Calculations on wurtzite SiGe with DFT (PBE) yield a ρ of 3.815 g/cc, a nearest-neighbor distance averaged over all atoms of 2.419 Å, a lattice parameter a of 3.943 Å, a c of 6.511 Å and a minimum distance from Si to any other atom of 2.419 Å. Calculations on In3P2As (P6_3mc) with DFT (LDA) yield a ρ of 5.192 g/cc, a nearest-neighbor distance averaged over all atoms of 2.543 Å, a lattice parameter a of 4.161 Å and a c of 20.53 Å. Calculations on InP (P4/mmm) with DFT (r2SCAN) yield a ρ of 5.599 g/cc, a nearest-neighbor distance averaged over all atoms of 2.753 Å, a lattice parameter a of 2.802 Å, a c of 5.506 Å and a mean bond length between the P site and its 6 nearest neighbours of 2.786 Å. Measurements on InP (F-43m) find a density of 4.79 g/cm³ (300 K). Calculations on beta-Ge3N4 (P63/m) with DFT (PBEsol) yield a ρ of 5.246 g/cc, a nearest-neighbor distance averaged over all atoms of 1.837 Å, a lattice parameter a of 8.057 Å, a c of 3.084 Å and a mean bond length between the Ge site and its 4 nearest neighbours of 1.841 Å. As measured, it has a = 8.038, c = 3.074 Å (powder). As measured, Ge3N4 (rhombohedral, R-3) has a density of 5.25 g/cm³ (pycnometry). Calculations on InGa4ScN6 (P3m1) with DFT (PBEsol) yield a ρ of 5.787 g/cc, a nearest-neighbor distance averaged over all atoms of 1.971 Å, a lattice parameter a of 3.287 Å, a c of 16.02 Å and a mean bond length between the Sc site and its 4 nearest neighbours of 2.048 Å. With PBE+D3(BJ), we obtain for Hf3Nb2Te10 (P-3m1) a ρ of 8.279 g/cc, a nearest-neighbor distance averaged over all atoms of 2.833 Å, a lattice parameter a of 3.759 Å, a c of 32.74 Å and a mean bond length between the Nb site and its 6 nearest neighbours of 2.806 Å. Calculations on MnIrAl2 (P4/mmm) with DFT (PBEsol) yield a ρ of 9.715 g/cc, a nearest-neighbor distance averaged over all atoms of 2.557 Å, a lattice parameter a of 4.196 Å, a c of 2.924 Å and a mean bond length between the Ir site and its 8 nearest neighbours of 2.557 Å. With DFT (PBEsol), we obtain for ScTi6Ta (P-6m2) a ρ of 6.091 g/cc, a nearest-neighbor distance averaged over all atoms of 2.866 Å, a lattice parameter a of 5.885 Å, a c of 4.664 Å and a mean bond length between the Ta site and its 12 nearest neighbours of 2.913 Å. Calculations on Sr4As2O (I4/mmm) with DFT (PBEsol) yield a ρ of 4.560 g/cc, a nearest-neighbor distance averaged over all atoms of 2.718 Å, a lattice parameter a of 4.817 Å, a c of 16.20 Å and a mean bond length between the Sr site and its 2 nearest neighbours of 2.680 Å. Experiment gives it a = 4.831 Å. With DFT (PBEsol), we obtain for Sr2GaNbO6 (Fm-3m) a ρ of 5.895 g/cc, a nearest-neighbor distance averaged over all atoms of 2.132 Å, a lattice parameter a of 7.878 Å and a mean bond length between the Nb site and its 6 nearest neighbours of 1.970 Å. With DFT (PBE), we obtain for NbAs (P6_3mc) a ρ of 6.667 g/cc, a nearest-neighbor distance averaged over all atoms of 2.529 Å, a lattice parameter a of 3.399 Å, a c of 8.356 Å and a minimum distance from Nb to any other atom of 2.529 Å. As measured, NbAs (tetragonal, I41md) has a density of 7.93 g/cm³. Calculations on AsO2 (P42/mnm) with DFT (r2SCAN) yield a ρ of 5.444 g/cc, a nearest-neighbor distance averaged over all atoms of 1.980 Å, a lattice parameter a of 4.613 Å, a c of 3.066 Å and a mean bond length between the As site and its 6 nearest neighbours of 1.992 Å.